Simulation summary

| Formula | Space group | experimental value | Functional | Volume per atom [Å^3/atom] |
|---|---|---|---|---|
| SrInSn4 | F-43m | - | r2SCAN meta-GGA | 29 |
| Na2ThTe3 | C2/m | - | r2SCAN+rVV10 | 33 |
| Ti5GaSb3 | P63/mcm | - | r2SCAN meta-GGA | 18 |
| monoclinic ScOF | - | volume 11.46 Å³/atom (diffraction) | r2SCAN meta-GGA | 11 |
| NH4H2PO4 | P212121 | volume 8.85 Å³/atom (diffraction) | r2SCAN+rVV10 | 10 |
| LaCu10In | Pmmm | - | r2SCAN meta-GGA | 15 |
| Rb3LiNp3Se8 | R-3m | - | r2SCAN+rVV10 | 32 |
| monoclinic TlGaS2 | C2/c | - | r2SCAN+rVV10 | 25 |
| ZrNiSb | F-43m | - | r2SCAN meta-GGA | 19 |
| TiCr | P63/mmc | - | r2SCAN meta-GGA | 15 |
| PdBi4 | P4/nbm | - | r2SCAN+rVV10 | 28 |
| Mg2Co5ZnB2 | P4/mbm | - | r2SCAN meta-GGA | 11 |